Simulation summary

Within PET-MAD-S 1.6+D3(BJ) (machine-learned potential), β-O2Pb (under biaxial strain of +1% in the (110) plane) is found to have a volume of 14 Å³ per atom. Experimentally, unstrained O2Pb (P42/mnm) has a volume of 13.88 Å³/atom (diffraction).
trigonal As2Ru3 [#164] was studied in PBEsol, where its volume equals 15 Å³ per atom.
monoclinic ordered InSe0.5S0.5 [#10] was studied in PBEsol (remark: doubtful: it relaxed to a cell whose proportions differ from the given one's by over 8%), where its volume equals 24 Å³ per atom.
K2Na2SSe [P4mm] was studied in LDA, where its volume equals 25 Å³ per atom.